formula	space group	case	functional	remark	result	experiment
HfPd4Te5Se5	P3m1	-	LAK	-	density of states N(E) averaged over approximately E_F ± 0.4 eV 0.375 states/eV per atom	-
Sr₂ScTaO₆	Amm2, #38	-	PBE	-	volume 14 Å^3/atom	-
ZrSnSe4	Cmmm	at 4.5 GPa	PBEsol	-	density of states N(E) averaged over approximately E_F ± 0.2 eV 0.168 states/eV per atom	-
nickel monoboride	P6₃/mmc, #194	biaxial ε_∥ = +2%, (0001) plane	PET-OMat-S (machine-learned potential)	-	volume 9 Å^3/atom	unstrained NiB (Cmcm): volume = 8.02 Å³/atom (diffraction)
LiPbH₃	Pm3̄m, #221	same cell size and shape as LiBaH₃	PBEsol	-	bulk modulus 26 GPa	-
LaScB₂S₆	R3̄, #148	same cell size and shape as LuScB₂S₆	revTPSS	doubtful: the result may have an error that comes from the set-up or the analysis	effective mass of electrons 0.74 m0	-
Rb₂FCl	Pma2, #28	-1% [100] uniaxial strain	PET-OMat-S (machine-learned potential)	-	volume 33 Å^3/atom	-
Li₂BiCl₅	I4/m, #87	-	PBE	-	calculated minimum direct band gap 2.227 eV	-
Sn₂ZrTiO₆	Fm3̄m, #225	-	GW (G0W0@PBEsol)	-	calculated minimum direct band gap 2.139 eV	-
rutile titanium dioxide	P4₂/mnm, #136	biaxial ε_∥ = +0.5%, (001) plane	LDA	without LO-TO splitting	highest-frequency Γ mode without LO–TO splitting 815 cm⁻¹	unstrained TiO2 (rutile, P42/mnm): highest zone-centre phonon = 826 cm⁻¹ (Raman)
CaNi₄Al₈	I4/mmm, #139	-	PBE	-	volume 15 Å^3/atom	-
Co₃Pd₂Ge₂Si₃	Cmmm, #65	at a pressure of 8 GPa	r²SCAN	-	density of states N(E) averaged over approximately E_F ± 0.2 eV 0.607 states/eV per atom	-
PbCaZr₂O₆	P4/mmm, #123	-	MACE-MPA-0 (machine-learned potential)	without LO-TO splitting	highest-frequency Γ mode without LO–TO splitting 784 cm⁻¹	-
bct tin	I4/mmm, #139	-	GFN1-xTB (tight binding)	doubtful: it relaxed to a cell whose proportions differ from the given one's by over 8%	total energy relative to the beta-tin structure -498.3 meV per atom	-
ordered Sn₀.₂₅Si₀.₇₅	P4̄m2, #115	-	GW (G0W0@PBE)	-	calculated band gap 0.6 eV	-
monoclinic cobalt monogermanide	-	-	MACE-MPA-0 (machine-learned potential)	-	E_f -0.2 eV/atom	-
zinc metasilicate	Ibam, #72	-	PBE	-	effective mass of electrons 0.46 m0	-
CoAg₂Cu	P6̄m2, #187	-	PBE	-	volume 15 Å^3/atom	-
In₂GaAlAs₄	Cm, #8	-	SevenNet-0 (machine-learned potential)	-	E_f -0.3 eV/atom	-
HgZn5Se6	Pm	+1% biaxial strain in the (001) plane	r²SCAN	-	volume 24 Å^3/atom	-
NbSn2Se6	C2/m	-	PBE	-	density of states N(E) averaged over approximately E_F ± 0.2 eV 0.263 states/eV per atom	-
TiNiCuCd	P4mm, #99	-	MACE-MPA-0 (machine-learned potential)	-	E_f -0.2 eV/atom	-
ordered WS₀.₇₅Se₁.₂₅	Cm, #8	+3% [010] uniaxial strain	LDA	-	calculated band gap 0.8 eV	-
KCdCO₃F	P6̄m2, #187	-	LDA	-	calculated band gap 2.0 eV	optical gap = 5.11 eV (powder, diffuse reflectance)